DFT results

Calculations on Ge2PbSSeTe [I4mm] with r2SCAN yield a mean atomic volume of 26.1 Å^3/atom.

With r2SCAN, we obtain for MgSeO4 [I-4] an energy per atom referenced to the Cmcm structure of 74.34 meV atom⁻¹.

With r2SCAN, we obtain for BeZn5Se6 (beryllium zinc selenide) [P3m1] a lowest ω_opt(Γ) (< 0 if imaginary) of 34.83 cm^-1, a ⟨ε_∞⟩ of 6.154, a long-wavelength refractive index n_∞ averaged over polarisation directions of 2.481 and an optical anisotropy Δn (n_e − n_o) of 0.037.

Calculations on BaZnO2 [P3121] (-3% uniaxial strain along [1-100], other dimensions held) with Hartree-Fock yield a calculated VBM–CBM gap of 11.73 eV.

Calculations on Heusler Co2FeGe [Fm-3m] ([110] axis strained uniaxially by +1.2%) with PBEsol (remark: without LO-TO splitting) yield an ω_max(Γ) of 256 cm^-1.

With M06, we obtain for F2O6Sb2Zr [P-3m1] a calculated smallest valence-to-conduction band gap at the same k-point of 4.928 eV.

With r2SCAN, we obtain for 1T-PdSe2 [P-3m1] (+2% uniaxial strain along [0001], other dimensions held) (remark: without LO-TO splitting) an ω_max(Γ) of 232 cm^-1. Measurements on unstrained PdSe2 (orthorhombic puckered pentagonal layered, Pbca) find a highest zone-centre phonon of 271.5 cm⁻¹ (300 K, Raman).

With PBEsol+DMFT, we obtain for CaRuSn [P4/nmm] a long-time d-shell moment in the paramagnet (maximum over sites) of 0.042 μ_B, a largest instantaneous d-electron local moment of 1.412 μ_B and an effective mass enhancement of 1.117.

With PET-OMat-S (machine-learned potential), we obtain for RhPd5 [P4/mmm] (-3% biaxial strain in the (100) plane, other dimensions held) an energy relative to the unstrained structure of 35.05 meV atom⁻¹ and a mean in-plane stress (negative in compression) of -13.73 GPa.

Calculations on Zr2Al3 intermetallic [Fdd2] with r2SCAN yield a resistivity ρ at 300 K of 35.5 uOhm cm.

With r2SCAN, we obtain for CoGe2IrSi2 [R-3m] a mean atomic volume of 14.8 Å^3/atom.

Calculations on L12 trinickel silicide ([110] axis strained uniaxially by +2%) with r2SCAN-L yield a mean atomic volume of 10.7 Å^3/atom.

Calculations on HgMg3S3Se [Cm] with PBEsol (remark: without LO-TO splitting) yield an ω_max(Γ) of 341 cm^-1.

With vdW-DF-cx, we obtain for Ca2TiO4 (calcium titanium oxide) [Pbam] a mean atomic volume of 12.0 Å^3/atom.

Calculations on BaGeSb [P-6m2] (cell parameters taken from BaGeAs) with r2SCAN-L (remark: doubtful) yield a Fermi-surface average of v_F of 6.570 10⁵ m/s.

With vdW-DF3-opt2, we obtain for CSi3 [Imm2] ((001) biaxial strain, ε = -4.5%) a calculated VBM–CBM gap of 0.00 eV.

With SevenNet-0 (machine-learned potential), we obtain for HfPdGa2 intermetallic [P4/mmm] a lowest ω_opt(Γ) (< 0 if imaginary) of 66.94 cm^-1.

With PBEsol, we obtain for NaCd2GaSe4 (sodium cadmium gallium selenide) [I-42m] an average electron effective mass of 0.12 m₀.

With HSE06, we obtain for TaNiGa [P-62m] (remark: doubtful: it includes the strain energy of another functional's geometry) a ΔH_f of -0.37 eV per atom.

Calculations on TiRh2Ge (titanium rhodium germanide) [I4/mmm] with WC yield a density of states within about 0.4 eV of the Fermi energy of 0.523 states/eV per atom.

With r2SCAN, we obtain for KMgBi intermetallic [P4/nmm] (remark: without LO-TO splitting) an ω_max(Γ) of 252 cm^-1.

Calculations on Ga4HgSb4Te [R3m] with HSE06 yield a calculated VBM–CBM gap of 0.49 eV.

Calculations on GaIn4P3Sb2 [R3m] (under 8 GPa pressure) with PBEsol yield a mean atomic volume of 24.8 Å^3/atom.

With LAK, we obtain for Li4GaBr5 (lithium gallium bromide) [I4/m] an average electron effective mass of 0.41 m₀.

With PBEsol, we obtain for beta-lithium aluminide (+2.25% (110) biaxial strain, out-of-plane dimension fixed) an electron-phonon coupling constant λ of 0.304 and an electron mean free path at 300 K of 11.23 nm.

Calculations on NaSrRhF6 (sodium strontium rhodium fluoride) [P312] with r2SCAN yield a lowest ω_opt(Γ) (< 0 if imaginary) of 48.26 cm^-1, a ⟨ε_∞⟩ of 2.274, a long-wavelength refractive index n_∞ averaged over polarisation directions of 1.508 and an optical anisotropy Δn (n_e − n_o) of -0.002.

With PET-OMAD-S (machine-learned potential), we obtain for AlBa2GeP [P21/m] a bulk modulus of 34 GPa.

Calculations on PSc4Se3 [Pm-3m] with HSE06 yield a mean atomic volume of 19.7 Å^3/atom.

Calculations on Zr2CoAl8 intermetallic [P4/mmm] with PBEsol+DMFT yield a long-time d-shell moment in the paramagnet (maximum over sites) of 0.072 μ_B, a largest instantaneous d-electron local moment of 1.294 μ_B and an effective mass enhancement of 1.041.

With HSE06, we obtain for MgCdS2 [P3m1] a calculated smallest valence-to-conduction band gap at the same k-point of 2.866 eV.

Calculations on PtIr2Cu3 intermetallic [P-6m2] ((0001) biaxial strain, ε = +1.5%) with MACE-MPA-0 (machine-learned potential) (remark: without LO-TO splitting) yield an ω_max(Γ) of 212 cm^-1.

Calculations on WPdNi2Ge2 (tungsten palladium nickel germanide) [P4mm] with HSE06 yield a bulk modulus of 205 GPa.